Within r2SCAN, ZrRhPdAg in Pmmm is found to have a volume of 16 Å³/atom. GeSi2 in P3m1 (+1.2% uniaxial strain along [0001]) was studied in MS1, where its volume equals 21 Å³/atom. Al6As5Sb in P-4m2 (at 1 GPa) was studied in PET-OMAD-S (machine-learned potential), where its volume equals 23 Å³/atom. Within r2SCAN, In2Al4P3Sb3 in P3m1 is found to have a volume of 27 Å³/atom. Ti4ZnAlN2 in P-6m2 was studied in TM, where its volume equals 13 Å³/atom. Ba2ScAuO6 in Fm-3m was studied in PET-MAD-S 1.6+D3(BJ) (machine-learned potential), where its volume equals 14 Å³/atom. Ti4InGeN2 in P-6m2 was studied in PBEsol, where its volume equals 13 Å³/atom. SrCuGe in P-6m2 was studied in PBEsol, where its volume equals 23 Å³/atom. Within r2SCAN, Ti4PtPd in P4/mmm is found to have a volume of 16 Å³/atom. La3In2Ga in P-3m1 (-1.5% uniaxial strain along [11-20]) was studied in r2SCAN, where its volume equals 29 Å³/atom. GaAl3N2P2 in P3m1 was studied in WC, where its volume equals 15 Å³/atom. Within LDA, La6Ga2NO in Fm-3m is found to have a volume of 24 Å³/atom. Within PBEsol, W3IrPt2 in P4/mmm is found to have a volume of 15 Å³/atom. HfZrO4 in P-4m2 (at 2.5 GPa) was studied in PBEsol, where its volume equals 11 Å³/atom. Experimentally, AgO (I41/a) has a volume of 13.31 Å³/atom (diffraction). silver monoxide in I41/a was studied in PET-OMAD-S (machine-learned potential), where its volume equals 13 Å³/atom. Within r²SCAN+rVV10, PdNiSn in P4/nmm is found to have a volume of 16 Å³/atom. Within PET-OMAD-S (machine-learned potential), MgCd3Se4 in P-43m is found to have a volume of 28 Å³/atom. ScAgSi in P-6m2 was studied in MACE-MPA-0 (machine-learned potential), where its volume equals 18 Å³/atom. Pb3Sn2Se4Te in R3m was studied in PET-OMAD-S (machine-learned potential), where its volume equals 29 Å³/atom. Within r2SCAN, HfZrInN in P-3m1 is found to have a volume of 17 Å³/atom. Within PBEsol, ScAl2N3 in Imm2 is found to have a volume of 12 Å³/atom. Nb4Au in Fmmm was studied in BEEF-vdW, where its volume equals 18 Å³/atom. Within r2SCAN, Ge2Si2C in R3m (+2.4% biaxial strain in the (0001) plane) is found to have a volume of 18 Å³/atom. When AgCl (Fm-3m) is measured, the volume is 21.33 Å³/atom (diffraction). Within GFN1-xTB (tight binding), silver monochloride in P42/mnm is found to have a volume of 28 Å³/atom. Within r2SCAN, Si5C3 in R3m (-2% uniaxial strain along [0001]) is found to have a volume of 12 Å³/atom. Within LDA, Sb4Te4SeS in P2/m is found to have a volume of 29 Å³/atom. Within SCAN, AlBN2 in R3m (at 5 GPa) is found to have a volume of 8 Å³/atom. Within GAM, CdWN2 in P63/mmc is found to have a volume of 12 Å³/atom. SnTiGe2Te2 in P4mm (+1.2% uniaxial strain along [001]) was studied in rev-vdW-DF2, where its volume equals 23 Å³/atom. Experimentally, unstrained ScCu2In (Fm-3m) has a volume of 16.09 Å³/atom (diffraction). Within CHGNet 0.3.0 (machine-learned potential), Heusler ScCu2In (+1% biaxial strain in the (001) plane) is found to have a volume of 16 Å³/atom. Experimentally, unstrained BP (F-43m) has a volume of 11.77 Å³/atom (diffraction). Within GFN1-xTB (tight binding), zinc-blende BP in F-43m (-1.2% uniaxial strain along [001]) is found to have a volume of 12 Å³/atom. GdSc3In2N6 in P3m1 was studied in HSE06, where its volume equals 12 Å³/atom.